Computed values

crystal & space group & case & method & remark & ρ(300 K) [μΩ·cm] & observed \\
\hline
HfCuGe & P4/nmm & - & PBEsol & - & 12.0 & - \\
TaNi$_6$Ga & P-6m2 & - & PBEsol & - & 31.3 & - \\
Ti$_2$AlN & R3m & - & r2SCAN & - & 18.2 & Ti2AlN (MAX phase, P63/mmc): resistivity = 35.002 μΩ cm (polycrystal, conductivity of a pellet) \\
Sc$_3$AgGa$_5$ & P-62m & - & PBEsol & - & 59.7 & - \\
ZnRh2Pt & I4/mmm & - & PBEsol & - & 47.5 & - \\
LaN$_2$ & C2/c & - & PBEsol & - & 19.5 & - \\
WTi2ZrC4 & R3m & - & PBEsol & - & 38.5 & - \\
AlB2-type magnesium diboride & - & - & PBEsol & doubtful & 5.8 & resistivity = 9.6 μΩ cm (polycrystal, 300 K) \\
Ti$_2$TaVC$_4$ & R-3m & - & PBEsol & - & 25.2 & - \\
ordered Ba$_{0.5}$Sr$_{0.5}$Sn$_{0.5}$Ge$_{0.5}$ & Amm2 & - & r2SCAN & - & 53.8 & - \\
Sc2MoC2 & C2/c & - & PBEsol & - & 36.6 & - \\
WV$_3$C$_4$ & P-6m2 & using the WMo$_3$C$_4$ cell parameters & PBEsol & doubtful & 83.8 & - \\